When a two-dimensional (2D) nanosheet of VSe₂ (lattice fixed to that of MoSe₂) is calculated with PBE, the net magnetic moment μ is 0.33 Bohr magnetons per atom. When Ge₆Sn₂Se₇Te (Pm, monoclinic) ((001) plane strained biaxially by +3%, remaining dimensions unchanged) is calculated with r²SCAN, the nearest-neighbor distance averaged over all atoms is 2.624 Å, the minimum first-shell coordination distance d_min of Se is 2.516 Å and the longest Se–X distance (X = first-shell neighbor) is 3.447 Å. We ran LDA on InSb (Immm, orthorhombic) and found that its volume is 26.2 Å^3/atom. Experimentally, InSb (F-43m) has a volume of 34.12 Å³/atom (diffraction). When AuNi2Sn (P-6m2) is calculated with SevenNet-l3i5 (machine-learned potential), the minimum optical phonon frequency ω_min at the Γ point (imaginary modes negative) is 89.94 cm⁻¹. When Al₄Pt (Ccce, orthorhombic) is calculated with LDA (VWN), the theoretical electronic band gap is 0.00 eV. When Hf₄Si₃Ge (P2/m, monoclinic) is calculated with PBE, the density is 10.02 g cm⁻³, the nearest-neighbor distance averaged over all atoms is 2.714 Å, the a is 4.875 Å, the cell length b is 3.912 Å, the lattice parameter c is 7.566 Å and the lattice parameter β (conventional cell) is 90.27 degrees. We ran r²SCAN on Ti₂SnPb₃O₉ (Cm, monoclinic) and found that its formation enthalpy is -2.22 eV/atom. When NiCo₃Si₈ (Pm-3m, cubic) (ε = +2% along [110], all other strain components zero) is calculated with PET-OMat-S (machine-learned potential), the total energy per atom referenced to zero strain is 3.583 meV atom⁻¹ and the uniaxial stress (tension positive) is 4.233 GPa. We ran PBEsol on NbWCaKO₆ (F-43m, cubic) (at p = 10 GPa) and found that its theoretical electronic band gap is 0.00 eV. When Hf2V (P-6m2) is calculated with SevenNet-0 (machine-learned potential), the VRH shear modulus G is 20.50 GPa, the Hill-averaged Young's modulus is 57.77 GPa, the elastic stiffness c11 is 135.8 GPa, the elastic stiffness c12 is 99.09 GPa, the elastic stiffness c13 is 79.64 GPa and the elastic stiffness c33 is 163.8 GPa. We ran rev-vdW-DF2 on tetragonal TiBaO₃ (lattice fixed to that of PbTiO₃) (remark: doubtful) and found that its m_h* (harmonic average over directions) is 1.206 m_e. We ran LAK on Ti₅C₂N₃ (C2/m, monoclinic) (+0.5% (001) biaxial strain) and found that its electronic density of states near the Fermi level (within about 0.2 eV) is 0.333 states/eV per atom.